DFT results

* CaW2O6 [Pnma, No. 62]: HSE06 theoretical energy band gap 0.00 eV
* ZrSnO4 [P2/c, No. 13]: r2SCANh formation energy -2.78 eV per atom
* MnNbCl6 [P-31c], double counting: following, kelvin: 600: PBEsol+DMFT at 600 K, paramagnetic band gap of the paramagnetic state from DMFT 0.0 eV, largest long-lived local moment along one axis in paramagnetic DMFT 4.85 μ_B, largest DMFT instantaneous on-site magnetic moment (z component) 4.86 μ_B
* CuHg2GaSe4 [I-42m, No. 121], temperature: 300, mass of: Hg, mass: 65.4: Boltzmann equation in r2SCAN+rVV10, with Hg's mass set to 65.4 (remark: without scattering by electrons) κl,b (300 K, BTE, r2SCAN, mass substitution on one element) 1.34 W/mK, κL along c at 300 K (r2SCAN BTE, mass of one atomic species changed) 1.05 W/mK
* CdTl [P4/nmm, No. 129]: r2SCAN+rVV10 ρ 10.34 g/cm³, decomposition energy ΔEd (compound minus competing phases) 36 meV atom⁻¹, cohesive energy per atom 1.79 eV per atom, Fermi-level density of states 0.42 per eV per atom
* InGa7N8 [Cm, No. 8]: r2SCAN κL along the highest-κ direction at 300 K (r2SCAN, BTE) 98.24 W/mK
* hexagonal La2O2S: r2SCAN atomic volume 19.9 A^3/atom [experiment: volume 19.70 Å³/atom (diffraction)]
* CdSnTeO6 [P312, No. 149]: HSEsol, of the electrons alone, at long wavelengths refractive index anisotropy (Δn) 0.138, refractive index 1.904
* P4O3 [Pnma, No. 62]: HSE06+D3 theoretical minimum direct band gap 2.94 eV, ρ 2.35 g/cm³, decomposition energy ΔEd (compound minus competing phases) 323 meV atom⁻¹
* CuIn3P2Te2 [P-4m2, No. 115]: r2SCAN+rVV10 ρ 5.46 g/cm³, decomposition energy ΔEd (compound minus competing phases) 12 meV atom⁻¹, cohesive energy per atom 3.35 eV per atom
* Ag2CdGeSe4 [Pc]: r2SCAN+rVV10 frequency of the lowest Γ-point optical mode 19 1/cm, max. Gamma-point phonon frequency (incl. LO/TO splitting) 284 1/cm, highest principal value of the static permittivity tensor ε(0) 10.8
* (111) YInO3 surface [I2_12_12_1, No. 24]: r2SCAN specific surface energy 1.01 J m-2